DFT results

cubic SiC in Pa-3 was studied in r2SCANh, where its calculated direct band gap equals 2.21 eV, its ρ_calc equals 3.36 g/cm3 and its energy relative to the most stable decomposition products equals 519 meV per atom. Experiment gives SiC (4H, P63mc) a density of 3.2 g/cm³. Experiment gives SiC (cubic, F-43m) a smallest direct gap of 6.0 eV (300 K). Within r2SCAN+rVV10, trigonal Pt2SiS6 in P-31m is found to have a calculated direct band gap of 1.40 eV. orthorhombic ZnGeN2 in Pmc21 was studied in HSE, where its calculated direct band gap equals 2.75 eV, its calculated band gap in the presence of spin-orbit coupling equals 2.75 eV, its ρ_calc equals 6.08 g/cm3 and its energy relative to the most stable decomposition products equals 27 meV per atom. In experiments on ZnGeN2 (Pna21), the band gap is 3.2 eV (powder, diffuse reflectance at room temperature). In experiments on ZnGeN2 (beta-NaFeO2-type orthorhombic, Pna21), the band gap is 3.4 eV (powder, UV-vis diffuse reflectance). Within HSE, triclinic BaRb2GeTe4 in P1 is found to have a calculated direct band gap of 1.89 eV. tetragonal ordered AlAs0.2P0.8 in I-4 was studied in HSE, where its calculated direct band gap equals 2.62 eV, its calculated band gap in the presence of spin-orbit coupling equals 2.18 eV, its ρ_calc equals 2.64 g/cm3 and its energy relative to the most stable decomposition products equals 3 meV per atom. Within HSE, tetragonal intermetallic Hf2CoCuSn2 in P-4m2 is found to have a calculated direct band gap of 0.38 eV. rhombohedral GaRh3O6 (gallium rhodium oxide) in R-3 was studied in HSE, where its calculated direct band gap equals 3.17 eV. Within HSE, tetragonal Pb4MgSe5 (lead magnesium selenide) in I4 is found to have a calculated direct band gap of 1.45 eV.